* TaSiC2 in P6_3mc, #186, N replacing C (next to 3 Si and 1 Ta), 1 in 16: DFT-PBE substitution energy -0.78 eV
* Cu2Sb-type MnAlGe in P4/nmm, Co substituting for Mn, 25% Co: DFT-PBE N(E) within ~0.4 eV of E_F 0.481 states/eV per atom, spin polarization near the Fermi level -27.68 %, total magnetic moment per cell 4.332 μB, largest local magnetic moment (spin contribution) 1.720 μB
* GaAlTeO6 in P-42_1m, #113, (100) facet, 9.1 Å film: DFT (r2SCAN) conduction band minimum below the vacuum level 6.30 eV
* cubic GaP, (110) facet, 17.3 Å film: HSE06@PBE computed energy band gap 1.71 eV [measured: bulk GaP (zincblende, F-43m): band gap 2.35 eV (0 K)]
* Ga2AsBi in C222, neutral Ga interstitial, under -1.5% of biaxial strain in the (110) plane (on the ordered crystal's own axes), 32-atom cell: PBE+D3 computed occupied-unoccupied gap 0.000 eV
* ordered Sb2Se0.5Te2.5 in P-1, #2, Bi replacing Sb (next to 2 Se and 4 Te), 1 in 12: DFT (r2SCAN) lattice parameter along the a axis 4.271 Å, cell parameter along the b axis 7.386 Å, unit-cell edge length c 10.91 Å, doped-site bond distance d_avg, averaged over the 6 nearest neighbours 3.093 Å, change in cell volume per atom 0.614 %
* wurtzite CdTe in P63mc, (11-20) surface, 11.5 Å film: SCAN E_vac − E_VBM 5.55 eV [measured: CdTe (F-43m): ionisation energy 5.8 eV]
* ordered Hf0.25Zr0.75PI in P3m1, #156: PBE+D3(BJ) compression modulus 33 GPa
* MgZnSiO4 in Imma, #74, neutral O monovacancy (next to 1 Mg, 2 Si and 1 Zn), 28-atom cell, from the pure elements: MACE-MPA-0+D3(BJ) (machine-learned potential) E_f 6.67 eV
* GeSi2O6 in C2, #5, neutral antisite Si on the Ge sublattice, 36-atom cell, from the pure elements: DFT-PBEsol E_f -3.46 eV
* GaAlO3 in R3c, F substituting for O, 16.7% F: DFT (LDA) lattice parameter along the a axis 4.984 Å, unit-cell edge length c 13.19 Å, doped-site bond distance d_avg, averaged over the 4 nearest neighbours 2.146 Å, change in cell volume per atom 6.348 %
* TlGaTe2 in I4/mcm, #140: DFT (r2SCAN) mean atomic volume 31.5 A^3/atom [measured: volume 30.48 Å³/atom (diffraction)]
* In3PAs2 in Imm2, #44: AM05 (remark: doubtful: it includes the strain energy of another functional's geometry) ΔE_f -0.21 eV atom⁻¹
* Al2CS in R3m: DFT-PBE low-frequency dielectric constant 11.3
* ordered Sn0.75Ge0.25O2 in Cmmm, #65, neutral antisite Ge on the Sn sublattice (site 1 of 2), 48-atom cell, from the pure elements: AM05 (remark: doubtful: it includes the strain energy of another functional's geometry) E_f 0.34 eV
* Nb2SnWS4Se4 in Pmm2: LDA (VWN) N(E) within ~0.4 eV of E_F 0.464 states/eV per atom
* TaWSSe3 in P3m1, #156, Sb replacing Ta, 1 in 4: PBE+D3(BJ) N(E) within ~0.4 eV of E_F 0.266 states/eV per atom
* VSnS2Se2 in C2/m, #12, two-dimensional structure, 2 layers: PBE+D3(BJ) computed energy band gap 0.00 eV
* 2H-TaS2 in P63/mmc, sheet, 4 layers: DFT-PBEsol N(E) within ~0.2 eV of E_F 0.743 states/eV per atom
* Ga5AlP5As in Pm, #6, Zn replacing Ga (site 1 of 5), 1 in 10: MACE-MPA-0+D3(BJ) (machine-learned potential) substitution energy 0.43 eV
* ordered Cs0.25Rb0.75I0.5Br0.5 in I4/mmm, #139: PBEsol+D3(BJ) mean atomic volume 43.9 A^3/atom
* CrSbS3 in P3m1, #156, two-dimensional structure, 2 layers: rev-vdW-DF2 N(E) within ~0.2 eV of E_F 0.450 states/eV per atom, spin polarization near the Fermi level 92.64 %, largest local magnetic moment (spin contribution) 2.891 μB
* GaBAl6P8 in P1, #1: r²SCAN+D3(BJ) (remark: doubtful: it includes the strain energy of another functional's geometry) mixing energy relative to GaAl3P4 and BAl3P4 in the Cc structure 5.427 meV/atom
* wurtzite AlN in P63mc, (10-10) surface, 13.5 Å film: DFT (LDA) E_vac − E_VBM 5.91 eV [measured: AlN (P63mc): ionisation energy 9.5 eV (air-exposed epitaxial film, unchanged after sputter and anneal, synchrotron ARUPS)]
* ThSi2-type BaGe2, (110) facet, 6.7 Å film: DFT-PBE computed energy band gap 0.00 eV [measured: bulk BaGe2 (orthorhombic, Pnma): band gap 1.0 eV]
* FeS in P4/nmm, #129: PBE+D3(BJ) mean atomic volume 15.4 A^3/atom [measured: volume 17.03 Å³/atom (298 K, diffraction)]
* ordered InSe0.5S0.5 in Pmn2_1, #31: LAK (remark: doubtful: it includes the strain energy of another functional's geometry) mixing energy relative to InS and InSe in the Pnnm structure 4.547 meV/atom
* tetragonal InTe in I4/mcm, #140, (100) facet, 12.9 Å film: DFT (r2SCAN) conduction band minimum below the vacuum level 4.58 eV
* Ni2AuSn in Cmcm, (001) surface, 6.5 Å film: DFT-PBE N(E) within ~0.2 eV of E_F 0.660 states/eV per atom
* Na4Br3F in Pm-3m: PET-MAD-S 1.6 (machine-learned potential) elastic Debye temperature θ_D 248.4 K
* NaLi2Sc3N3Cl3 in Cm, #8: DFT-PBEsol density 3.020 g cm⁻³, mean distance to the closest neighbouring atom 2.281 Å, lattice parameter along the a axis 5.757 Å, cell parameter along the b axis 9.972 Å, unit-cell edge length c 6.424 Å, cell angle beta (conventional cell) 107.4 degrees
* B1 PbSe, (110) facet, 4.4 Å film: DFT-PBEsol mean distance to the closest neighbouring atom 2.817 Å, slab thickness between the outermost nuclei 1.940 Å, shortest interatomic distance 2.817 Å